| Formula | Symmetry | Method | Result | expt. |
|---|---|---|---|---|
| Cu1 P1 Si1 Ti1 | P4/nmm, no. 129 | DFT (r2SCAN) | mean Bader charge (Ti) 1.44 e; mean Bader charge (Cu) 0.16 e; mean Bader charge (Si) -0.50 e; mean Bader charge (P) -1.10 e | - |
| Cu3 Nb2 O8 | P-1, no. 2 | DFT (r2SCAN) | largest spin moment within a sphere 0.66 μB | ordered moment = 0.69 μB (triclinic, polar helicoidal magnetic phase, powder, for Cu, 1.6 K) |
| Ca3 Ge2 Si2 | Immm, no. 71 | DFT (r2SCAN) | colour CIELAB (L*) 61; colour CIELAB (a*) 2; colour CIELAB (b*) -9; colour CIELAB (C*) 10 | - |
| Ni1 O1 Pd1 | P4/mmm, no. 123 | DFT (r2SCAN) | plasma frequency 4.55 eV; rms Fermi velocity 4.77 ×10⁵ m/s; resistivity times mean free path 12.1 ×10⁻¹⁶ Ω m²; lowest plasma frequency 3.46 eV; highest plasma frequency 6.17 eV; resistivity times mean free path along best axis 6.44 ×10⁻¹⁶ Ω m² | - |